First-principles data

[DFT-PBE] LaAlSi [I41md], +2% biaxial strain in the (001) plane: volume = 23.5 Å³ per atom
[DFT-PBEsol] Zr3C [#167]: calculated band gap = 0.00 eV
[DFT-PBEsol] Ag2InScO4 [#164], -1% (0001) biaxial strain: strain normal to the (0001) plane = 0.544 %
[rev-vdW-DF2] rock-salt PbSe [Fm-3m], +3% uniaxial strain along [110], other dimensions held (remark: without LO-TO splitting): highest zone-center phonon frequency = 47 cm⁻¹ [measured: unstrained PbSe (NaCl type, Fm-3m): zone-centre TO phonon = 44 cm⁻¹ (77 K)]
[DFT-PBE] Cs2SnPbI6 [#83]: calculated band gap = 1.01 eV [measured: CsPb0.5Sn0.5I3 (alloy, Pnma): band gap = 1.34 eV (film, optical absorption)]
[optB88-vdW] Al3Ta3N8 [R-3m]: mean electron effective mass = 0.40 electron masses
[PBE+U] CsLi2FeO3 [Pmmn]: volume = 19.0 Å³ per atom
[Stillinger-Weber (force field)] Cd3SSe2 [#8], under uniaxial strain of -0.5% in the [001] direction: volume = 26.6 Å³ per atom
[DFT-r2SCAN] CSi2O6 [#21]: volume = 11.5 Å³ per atom
[SCAN] WMo2 [P-3m1], +1% biaxial strain in the (0001) plane: density of states within about 0.2 eV of the Fermi level = 0.508 states/eV per atom, mean Fermi velocity = 8.003 10⁵ m/s, energy relative to the unstrained cell = 4.242 meV/atom, mean in-plane stress, positive in tension = 4.451 GPa
[DFT (LDA)] Ga5AlN6 [#146], -2.4% (0001) biaxial strain: mean electron effective mass = 0.22 electron masses
[HSEsol] Sc2Ga2AlN5 [#119]: calculated smallest direct gap = 3.409 eV
[DFT-r2SCAN] YSc4GaN6 [Cm], +1% biaxial strain in the (100) plane: mean electron effective mass = 0.31 electron masses
[DFT-PBEsol] TaVSe5 [Pm]: formation energy = -0.37 eV per atom
[PBE+D3(BJ)] TiS2 [#164] (remark: without LO-TO splitting): highest zone-center phonon frequency = 383 cm⁻¹
[DFT (LDA)] MgCd2ZnTe4 [Cm]: mean electron effective mass = 0.08 electron masses